DFT results

formula & space group & system & functional & V/N [A^3/atom] & experimental value \\
\hline
tetragonal BaCrO$_{2}$ & P4/mmm, tetragonal & ε$_{biax}$ = -1% in the (001) plane & PET-OMat-S (machine-learned potential) & 16 & - \\
hexagonal BGaNP & P$\bar{6}$m2, hexagonal & ε$_{biax}$ = +0.5% in the (0001) plane & DFT-LDA & 15 & - \\
trigonal Al$_{2}$N$_{6}$Sc$_{3}$Y & P3m1, trigonal & P3m1 chemical order, 17% hetero-pairs & r2SCAN meta-GGA & 11 & - \\
beta-silicon nitride & - & ε$_{biax}$ = -0.8% in the (0001) plane & DFT (PBEsol) & 10 & unstrained Si3N4 (P63/m): volume = 10.39 Å³/atom (150 K, diffraction) \\
tetragonal ordered Ta$_{0.5}$Nb$_{0.5}$C & P4/mmm, tetragonal & +1.5% [110] uniaxial strain & PET-OMat-S (machine-learned potential) & 11 & - \\
cubic magnesia (MgO) & Fm$\bar{3}$m, cubic & ε$_{biax}$ = +1.5% in the (111) plane & CHGNet 0.3.0 (machine-learned potential) & 10 & unstrained MgO (Fm-3m): volume = 9.33 Å³/atom (298 K, diffraction) \\
cubic Ba$_{2}$O$_{6}$SnTi & Fm$\bar{3}$m, cubic & - & PBE+U & 14 & - \\
WMoS3Se & P3m1 & - & PBE+D3(BJ) & 18 & - \\